Computed values

Formula & Space group & Case & Functional & Remark & Result & measured \\
\hline
InTe & Fm-3m & W substituting for In, 1 in 16 & HSE & - & DOS within ~0.4 eV of E_F 0.356 states/eV per atom & - \\
In₅Ag & P4/mmm & substitutional magnesium on the indium site (site 3 of 3), site fraction 1/20 & GGA-PBEsol & - & DOS within ~0.4 eV of E_F 0.417 states/eV per atom & - \\
ZnHgCdS₃ & Pmm2 & neutral zinc-on-sulfur antisite (next to 1 Cd, 2 Hg and 1 Zn), 24-site supercell & HISS & doubtful: the k-points may have missed a band edge, or a crossing of bands & computed HOMO-LUMO gap 0.721 eV & - \\
GaRhVTi & F4̄3m & (110) slab, 4.3 Å thick & GGA-PBEsol & - & net magnetic moment μ 0.73 μB/atom & - \\
ZrHf₂Se₆ & C2/m & free-standing 2D crystal, number of layers: 1 & r2SCAN+D3(BJ) & - & cleaving energy 0.34 J m-2 & - \\
Al₅In₃N₈ & Cm & neutral indium-site vacancy (site 3 of 3), 48-site supercell & HSE & doubtful & computed largest eigenvalue gap in the neighborhood of the Fermi level 1.081 eV & - \\
Cu2MnSiS4 & I-42m & - & SevenNet-0 (machine-learned potential) & - & incompressibility 76 GPa & - \\
Ta₂Ge & Pnma & substitutional aluminum on the germanium site, site fraction 1/8 & HSE & - & DOS within ~0.4 eV of E_F 0.274 states/eV per atom & - \\
Pt₃V & Pmmn & - & r²SCAN & - & cell volume per atom 14.6 Å³ per atom & Pt3V (Pm-3m): volume = 14.59 Å³/atom (diffraction) \\
Zn₄SSe₃ & P3m1 & (112̄0) slab, 9.8 Å thick & HSE & - & computed band gap 3.10 eV & - \\
Ba2AuO2Br & R-3m & - & SevenNet-l3i5 (machine-learned potential) & - & ΔE_f -2.02 eV atom⁻¹ & - \\
Al₃Ag₂Ca₂ & C2/m & substitutional cadmium on the silver site, site fraction 1/12 & r²SCAN & - & lattice constant a 10.63 angstrom; length of lattice vector b 4.488 angstrom; unit cell dimension c 7.009 angstrom; average distance from the dopant site to its 10 nearest neighbors 3.041 angstrom; relative change in volume per atom 0.687 % & - \\
Al₃Ag₅ & C2/m & (100) slab, 9.2 Å thick & r²SCAN & - & surface energy γ 0.89 J m-2 & - \\
Al₂GaCa₂ & C2/m & neutral aluminum-site vacancy (4-fold site), 30-atom supercell, elemental reference states & GGA-PBEsol & - & ΔE_f 1.30 eV & - \\
Al₃Ta₂ & Fdd2 & (100) slab, 4.6 Å thick & HSE & doubtful: it includes the strain energy of another functional's geometry & surface energy γ 1.81 J m-2 & - \\
Pb₇S₅Se₂ & P1̄ & neutral selenium-site vacancy, 28-atom supercell, elemental reference states & GGA-PBEsol & doubtful & ΔE_f 1.95 eV & - \\
SnPb₆S₇ & Immm & neutral tin-on-lead antisite (site 3 of 3), 28-atom supercell, elemental reference states & HSE & doubtful: it includes the strain energy of another functional's geometry & ΔE_f 0.47 eV & - \\
Zr₃Hf₃C₂N₄ & P3m1 & substitutional oxygen on the carbon site (next to 6 Zr), site fraction 1/6 & r²SCAN & - & lattice constant a 3.249 angstrom; unit cell dimension c 15.89 angstrom; average distance from the dopant site to its 6 nearest neighbors 2.374 angstrom; relative change in volume per atom -0.498 % & - \\
Mo₂VS₄ & P1̄ & substitutional chromium on the molybdenum site, site fraction 1/8 & PBEsol+DMFT & doubtful: the cells may differ in a second way, such as a distortion that only some of them made, so their differences needn't come from the stated change & largest lasting magnetic moment of any d shell in the paramagnetic regime 2.079 μB; maximum equal-time d-shell moment 2.529 μB & - \\
MoNbW₆Ta₂ & Amm2 & - & SOGGA & - & DOS within ~0.4 eV of E_F 0.466 states/eV per atom & - \\
RaO & Fm-3m & Y substituting for Ra, 1 in 16 & MS-B86bl & doubtful: the moment doesn't fit the electron count, so bands are partly filled on this k-mesh & total spin magnetic moment of the cell 0.777 μB; largest atomic spin magnetic moment 0.025 μB & - \\
AlB₂P₂As & I4̄m2 & - & SCAN & - & harmonic mean of the directional hole effective masses 0.296 m₀ & - \\
AlWO₄ & C2/m & substitutional lead on the aluminum site, site fraction 1/6 & HSE & - & lattice constant a 9.242 angstrom; length of lattice vector b 5.922 angstrom; unit cell dimension c 4.607 angstrom; average distance from the dopant site to its 6 nearest neighbors 2.311 angstrom; relative change in volume per atom 6.641 % & - \\
Bi₂Sc₃Se & C2/m & substitutional phosphorus on the selenium site, site fraction 1/6 & GGA-PBEsol & - & DOS within ~0.4 eV of E_F 0.438 states/eV per atom & - \\